Calculated properties

r2SCAN meta-GGA run on Mn2Ni2Zn [Imm2] finished: incompressibility = 138 GPa
r2SCAN meta-GGA run on hexagonal trititanium aluminide [P63/mmc] finished: incompressibility = 121 GPa; vs experiment: bulk modulus = 113 GPa
r2SCAN meta-GGA run on ScCrF6 [Fm-3m] finished: incompressibility = 110 GPa
r2SCAN meta-GGA run on tetragonal Be2Pt [P4/nmm] finished: incompressibility = 162 GPa
r2SCAN meta-GGA run on orthorhombic B6CeCrFe [Imm2] finished: incompressibility = 206 GPa
r2SCAN+rVV10 run on orthorhombic Rb2Se3 [Cmc21] finished: incompressibility = 18 GPa
r2SCAN meta-GGA run on orthorhombic B2BeRe6 [Pbcn] finished: incompressibility = 381 GPa
r2SCAN meta-GGA run on Li2SrSiO4 [I-42m] finished: incompressibility = 99 GPa
r2SCAN meta-GGA run on cubic CeTh7 [Fm-3m] finished: incompressibility = 49 GPa
r2SCAN meta-GGA run on tetragonal lutetium nickel borocarbide [I4/mmm] finished: incompressibility = 204 GPa
r2SCAN meta-GGA run on trigonal In2Rh3Y [P-3m1], ISPIN = 1 finished: incompressibility = 150 GPa
r2SCAN+rVV10 run on monoclinic BrC4La3N8 [P21/m] finished: incompressibility = 88 GPa
r2SCAN meta-GGA run on rhombohedral sodium hexafluorophosphate [R-3] finished: incompressibility = 13 GPa
r2SCAN+rVV10 run on orthorhombic AgBaTe3Y [Cmcm] finished: incompressibility = 41 GPa
GGA-PBE run on B2 GaRh finished: incompressibility = 185 GPa
r2SCAN meta-GGA run on orthorhombic EuPtSn [Pnma] finished: incompressibility = 88 GPa